[PET-MAD-S 1.6 (machine-learned potential)] AlInGa6Sb8 [F-43m], at 1 GPa: cell volume per atom = 29.2 Å3/atom
[PET-OMAD-S+D3(BJ) (machine-learned potential)] RbPbI₂Br [Pmmm], under 6 GPa: cell volume per atom = 32.8 Å3/atom
[PET-OMAD-S (machine-learned potential)] GeSc₂Se₂Te₂ [Pmm2]: cell volume per atom = 25.5 Å3/atom
[DFT (PBEsol)] Ti₂WNiSi₄ [Pm], biaxial ε∥ = +1.2%, (001) plane: cell volume per atom = 13.8 Å3/atom
[MACE-MPA-0 (machine-learned potential)] Mg2Ni [Fm-3m]: cell volume per atom = 19.6 Å3/atom; vs measured: Mg2Ni (P6222): volume 17.17 Å³/atom (diffraction)
[DFT (PBE)] MgZnAl₄O₈ [F4̄3m], -3% uniaxial strain parallel to [001]: cell volume per atom = 9.7 Å3/atom
[PET-OMat-S (machine-learned potential)] ReMoO₆ [P42₁2], biaxial ε∥ = -1%, (100) plane: cell volume per atom = 13.6 Å3/atom
[SevenNet-0 (machine-learned potential)] CoCu₃Al₅ [P2/m], under 6 GPa: cell volume per atom = 14.7 Å3/atom
[PET-OMat-S (machine-learned potential)] WTeMo₂O₁₂ [P4]: cell volume per atom = 13.7 Å3/atom
[DFT (PBE)] Ir₆GeSi₂ [P6̄]: cell volume per atom = 14.6 Å3/atom
[PBE+D3(BJ)] VPtTe₄ [P2/m]: cell volume per atom = 24.7 Å3/atom
[DFT (PBEsol)] TaNb₃N₄ [Pmmm]: cell volume per atom = 10.5 Å3/atom
[r2SCAN+D3(BJ)] alpha-Bi₂SeO₅, biaxial ε∥ = -4.5%, (100) plane: cell volume per atom = 15.0 Å3/atom; vs measured: unstrained Bi2SeO5 (Aem2): volume 15.91 Å³/atom (293 K, diffraction)
[SevenNet-l3i5+D3(BJ) (machine-learned potential)] Na₂Sr₂CS [P6̄], +3% uniaxial strain parallel to [0001]: cell volume per atom = 21.4 Å3/atom
[DFT (PBE)] ferric chloride [Pm3̄m], under 2 GPa: cell volume per atom = 25.7 Å3/atom; vs measured: FeCl3 (R-3) at ambient pressure: volume 23.04 Å³/atom (diffraction)
[DFT (PBEsol)] CuAu-I ordered InGaAs₂ [P4̄m2]: cell volume per atom = 25.4 Å3/atom
[PET-OMat-S (machine-learned potential)] AgIn [R3̄m]: cell volume per atom = 21.4 Å3/atom
[PBEsol+U] Ta3VO10 [Pm], at 6 GPa: cell volume per atom = 12.5 Å3/atom
[MACE-MPA-0 (machine-learned potential)] HfSi₅N₈ [I4̄]: cell volume per atom = 10.7 Å3/atom
[DFT (PBE)] ZrTiSe4 [P4/nbm]: cell volume per atom = 23.2 Å3/atom; vs measured: ZrTiSe4 (P2/m): volume 23.13 Å³/atom (diffraction)
[optB88-vdW] cubic SrSnO3 [Pm-3m]: cell volume per atom = 14.0 Å3/atom; vs measured: SrSnO3 (Pnma): volume 13.07 Å³/atom (diffraction)
[CHGNet 0.3.0 (machine-learned potential)] Ag [Fm-3m], at 9 GPa: cell volume per atom = 16.6 Å3/atom; vs measured: Ag (Fm-3m) at ambient pressure: volume 16.87 Å³/atom (diffraction)
[MACE-MPA-0 (machine-learned potential)] La₂ScAlO₆ [I4/m], biaxial ε∥ = +3%, (001) plane: cell volume per atom = 12.7 Å3/atom
[MACE-MPA-0+D3(BJ) (machine-learned potential)] In₈PAs₇ [I4̄2m], under 0.5 GPa: cell volume per atom = 28.1 Å3/atom